{"compound": "ytterbium hexaboride", "space_group": "Pm-3m", "method": "r2SCAN", "formation energy [eV atom⁻¹]": -0.49}
{"compound": "Lu5Si3", "space_group": "P63/mcm", "measured": "volume 22.35 Å³/atom (diffraction)", "method": "r2SCAN+D3", "cell volume per atom [A^3/atom]": 21.9}
{"compound": "Na3VB6O13", "space_group": "P212121", "system": "using the r²SCAN-relaxed structure", "method": "LC-ωPBE", "calculated direct band gap [eV]": 10.91}
{"compound": "mixed-valence perovskite CsAuI3", "method": "LAK", "formation energy [eV atom⁻¹]": -0.84}